PET-OMat-S (machine-learned potential) predicts that rock salt tantalum carbide ((111) plane strained biaxially by -3.6%) has an elastic strain energy of 54.22 meV per atom and an average in-plane stress (tensile positive) of -23.51 GPa.

r2SCAN predicts that Hf4PtGa in I422, No. 97 has a heat of formation of -0.62 eV per atom.

PET-OMat-S (machine-learned potential) predicts that Ni3Cu5 in P4mm, No. 99 (+2% axial strain along [110] at fixed cross-section) has an elastic strain energy of 3.605 meV per atom and a uniaxial stress (tension positive) of 4.954 GPa.

r2SCAN predicts that Cs2Ba2PAs in P4mm, No. 99 has a B0 of 16 GPa.

MACE-MPA-0 (machine-learned potential) predicts that TiNbMo5 in Fmm2 (remark: without LO-TO splitting) has a top zone-centre optical mode of 232 cm-1.

TASK predicts that Zr5Ir4Co in P4/mmm, No. 123 has an average DOS within approximately ±0.2 eV of the Fermi level of 0.686 states/eV per atom, a DOS spin polarization near EF of 0.37 % and a maximum local spin moment of 1.506 μ_B.

r2SCAN+rVV10 predicts that VCo3 in P63/mmc, No. 194 ((10-10) plane strained biaxially by -3%) has a volume per atom of 10.0 Å3/atom. Experimentally, unstrained VCo3 (P6/mmm) has a volume of 11.21 Å³/atom (diffraction).

PBEsol predicts that Cu4Al in P213, No. 198 ((001) plane strained biaxially by +3%) has a volume per atom of 12.4 Å3/atom.

PBEsol gives Fe2BiSbO8 in Immm, No. 71 a maximum local spin moment of 1.799 μ_B.

SevenNet-0 (machine-learned potential) predicts that Hg7S3Te4 in R3m has a heat of formation of -0.14 eV per atom.

MACE-MPA-0 (machine-learned potential) gives Cs3Na3Sb2 in P3m1 a heat of formation of -0.39 eV per atom.

r2SCAN gives Ga2InPAs2 in P3m1 (-3% biaxial strain in the (0001) plane) a volume per atom of 22.7 Å3/atom.